Simulation summary

We ran PBEsol on a sheet of SnSSe and found that its ΔEf is -0.10 eV per atom.

We ran r2SCAN on a sheet of VS2 (+1.6% biaxial strain in its plane) (remark: doubtful: a missing or small moment may come from starting with too little spin, or none) and found that its N(E) within ~0.2 eV of EF is 0.830 states/eV per atom, its total energy per atom referenced to zero strain is 5.264 meV/atom and its avg. in-plane σ2D (tension > 0) is 1.756 N/m.

We ran SevenNet-0 (machine-learned potential) on 4H-SiC (P63mc) (-2.4% biaxial strain in the (0001) plane) and found that its V/N is 10.1 A^3/atom. In experiments on unstrained SiC (24-layer polytype, R3m), the volume is 10.37 Å³/atom (diffraction).

We ran PBEsol on karrooite (MgTi2O5) (Cmcm) (+2% biaxial strain in the (100) plane, other dimensions held) and found that its computed lowest direct band-gap energy E_dir is 2.822 eV. Experiment gives unstrained MgTi2O5 (pseudobrookite, Cmcm) a band gap of 3.4 eV.

We ran PBEsol on brownmillerite-type Sr2In2O5 (under uniaxial strain of +0.8% in the [100] direction) and found that its conduction-band effective mass is 0.29 m_0.

When Tl5RbCl5Br (Pmmm) (biaxially strained by -0.8% in the (001) plane) is calculated with PBE, the computed lowest direct band-gap energy E_dir is 2.604 eV.

We ran PBE+rVV10L on ordered RuBr1.5I1.5 (Amm2) (biaxially strained by +1.6% in the (100) plane) and found that its N(E) within ~0.2 eV of EF is 0.768 states/eV per atom.

When In3GaAl2N6 (P3m1) (+2.4% (11-20) biaxial strain, out-of-plane dimension fixed) is calculated with PBEsol, the avg. NN distance rNN is 2.007 Å, the shortest Ga–neighbor distance in the first coordination shell is 1.957 Å and the maximum first-shell Ga–neighbour separation r_max is 2.058 Å.

We ran PBEsol on GeSi2N4 (Pm) (+3% (001) biaxial strain, out-of-plane dimension fixed) and found that its avg. NN distance rNN is 1.784 Å, its shortest Ge–neighbor distance in the first coordination shell is 1.833 Å and its maximum first-shell Ge–neighbour separation r_max is 1.870 Å.

When CoGe (R-3m) is calculated with PBE, the N(E) within ~0.2 eV of EF is 0.822 states/eV per atom, the mean Fermi velocity ⟨vF⟩ is 3.447 10⁵ m/s, the degree of spin polarisation around EF is -16.59 % and the largest atomic spin magnetic moment is 0.195 μ_B.

When h-BN (P63/mmc) (-3% uniaxial strain along [11-20]) is calculated with r2SCAN, the conduction-band effective mass is 0.55 m_0.

When Ag2InGaS4 (I-4) is calculated with r2SCAN, the Voigt–Reuss–Hill shear modulus is 17.28 GPa, the isotropic Young's modulus in the Voigt–Reuss–Hill (VRH) scheme is 47.52 GPa, the elastic stiffness c11 is 79.52 GPa, the elastic stiffness c12 is 56.54 GPa and the elastic stiffness c13 is 56.26 GPa.

We ran rev-vdW-DF2 on CaBiS2F (P4/nmm) (in the unit cell of SrBiS2F) (remark: doubtful: the k-points may have missed a band edge, or a crossing of bands) and found that its computed band-gap energy is 0.88 eV.

When a sheet of GeBi2SeTe3 is calculated with rev-vdW-DF2 (remark: doubtful), the electron affinity χ is 5.39 eV.

We ran r²SCAN+D3(BJ)-ATM on Mg2Cd2CaZnSe6 (Cm) and found that its ΔEf is -1.18 eV per atom.

When W4Se7Te (P3m1) (-2.4% biaxial strain in the (0001) plane) is calculated with PBE+D3(BJ), the V/N is 19.6 A^3/atom.

When BaCaTiO4 (I4mm) is calculated with PBEsol (remark: doubtful), the conduction-band effective mass is 0.61 m_0.

We ran PBEsol on MgGd2Ge2 (P4/mbm) (+1% biaxial strain in the (100) plane, other dimensions held) and found that its net magnetization is 2.83 μB/atom.

We ran HSE06 on CdZnSSe (P3m1) and found that its computed band-gap energy is 1.63 eV. Experimentally, Cd0.5Zn0.5S0.5Se0.5 (wurtzite, P63mc) has a band gap of 2.45 eV (film, 300 K, optical transmission).

When Ti4CoNi3Si4 (Pm) is calculated with PBEsol (remark: doubtful: it includes the strain energy of another functional's geometry), the ΔEf is -0.89 eV per atom.

When CoZnOTe (R3m) (+1% biaxial strain in the (0001) plane) is calculated with PBE, the V/N is 17.1 A^3/atom.

We ran MACE-MPA-0 (machine-learned potential) on Pd2Ni2GeSi3 (Pm) (-3.6% (010) biaxial strain, out-of-plane dimension fixed) and found that its total energy per atom referenced to zero strain is 45.92 meV/atom and its average in-plane stress (tensile positive) is -16.33 GPa.

When Bi2Te3 (R-3m) (biaxially strained by -0.75% in the (0001) plane) is calculated with LDA (remark: doubtful: the gap is so narrow that the bands may be inverted), the conduction-band effective mass is 0.07 m_0. In experiments on unstrained Bi2Te3 (tetradymite, R-3m), the electron mass is 0.58 m_e (density-of-states).

When 3R graphite (C) (input structure: variant 2 in space group R-3m) is calculated with LDA, the E − E(P63/mmc) is 0.13 meV/atom.